According to HSE06@PBE, NaAlO2 (Fd-3m) has a calculated band gap of 2.88 eV.
According to GGA-PBEsol, rhombohedral manganese metastannate (#161) (-3% biaxial strain in the (0001) plane) has a calculated band gap of 0.00 eV.
At the PBE+D3(BJ) level, rhombohedral gallium monosulfide (#160) (+2.4% uniaxial strain along [0001]) shows a calculated band gap of 1.71 eV. In the lab, GaS (3-layer polytype, R3m) shows a band gap of 2.53 eV (nanostructure, optical).
According to GGA-PBEsol, trigonal ZrCr2MoN4 (#156) (P3m1 order with 12% unlike pairs) (remark: not the ground state) has a calculated band gap of 0.00 eV.